First-principles data

[GW (G0W0 from r2SCAN)] Al3O7V (R3m): calculated smallest direct gap = 6.305 eV
[HSE06] NaScTe2 (P63/mmc): calculated smallest direct gap = 2.128 eV, hole mass (harmonic mean over directions) = 0.300 m_e
[HSE06+D3] F2N2O6Zr (P-3m1): calculated smallest direct gap = 4.608 eV
[B3PW91] OSe3Te (P1), +3% strain applied along the [010] axis: calculated smallest direct gap = 2.352 eV
[mBEEF] C14H4S12 (P21): calculated smallest direct gap = 1.736 eV
[mBJ] GeN8PbSi4 (I-4), [100]–[001] shear strain: +4.5%: calculated smallest direct gap = 2.910 eV
[HSE06] ordered MgP0.5Sb1.5 (Cmc21): calculated smallest direct gap = 0.917 eV
[HSE06] InO4Sb (Cmcm): calculated smallest direct gap = 2.749 eV, shear modulus (Hill average) = 30.84 GPa, Young's modulus (Hill average) = 80.22 GPa, Poisson's ratio (Hill average) = 0.300, longitudinal speed of sound in a polycrystal = 4.371 km/s, transverse speed of sound in a polycrystal = 2.335 km/s
[PBEsol+D3(BJ)] CuH (P63mc): calculated smallest direct gap = 1.341 eV
[revTPSS] O6PbTa2 (P4/mmm): calculated smallest direct gap = 2.757 eV
[HSE06+D3] C6H4BrNO (P21), under 8 GPa pressure: calculated smallest direct gap = 2.294 eV
[DD-r2SCANH] MgSbSe3 (R-3): calculated smallest direct gap = 2.111 eV
[HSE12] InAlWO6 (P-31c): calculated smallest direct gap = 4.771 eV
[GW (G0W0 from PBEsol)] NO2SrTa (Ima2), -4.5% biaxial (001) strain at constant perpendicular cell length: calculated smallest direct gap = 2.004 eV [measured: unstrained NO2SrTa (alloy, I4/mcm): band gap 2.2 eV]
[AM05] HgKN3O6 (R3): calculated smallest direct gap = 2.075 eV
[PBEsol] Hg3PbSSe3 (P3m1) (remark: doubtful: the gap is so narrow that the bands may be crossed or inverted): calculated smallest direct gap = 0.149 eV